Calculated properties

BiSeBr [P3m1]; HSE06+D3; V/N 32.3 Å^3/atom
Nb₃W [Immm]; GGA-PBEsol; V/N 17.0 Å^3/atom
ZrGeTe₄ [Cmc2₁], at 1.5 GPa; rev-vdW-DF2; V/N 28.2 Å^3/atom; vs lab value: ZrGeTe4 (Cmc21) at ambient pressure: volume 29.04 Å³/atom (150 K, diffraction)
rock-salt GaN [Fm-3m], -0.75% biaxial strain in the (110) plane; GFN1-xTB (tight binding); V/N 10.9 Å^3/atom; vs lab value: unstrained GaN (P63mc): volume 11.52 Å³/atom (diffraction)
VPt₃ [Pm-3m], at 3 GPa; MEAM (force field); V/N 14.3 Å^3/atom; vs lab value: VPt3 (Pm-3m) at ambient pressure: volume 14.49 Å³/atom (diffraction)
WP [I41md]; MACE-MPA-0 (machine-learned potential); V/N 14.2 Å^3/atom; vs lab value: WP (Pnma): volume 14.39 Å³/atom (diffraction)
TiFeCoAl [F-43m]; GGA-PBEsol; V/N 11.8 Å^3/atom
Ti₆C₂O [P4₂/mnm]; r2SCAN+rVV10; V/N 12.7 Å^3/atom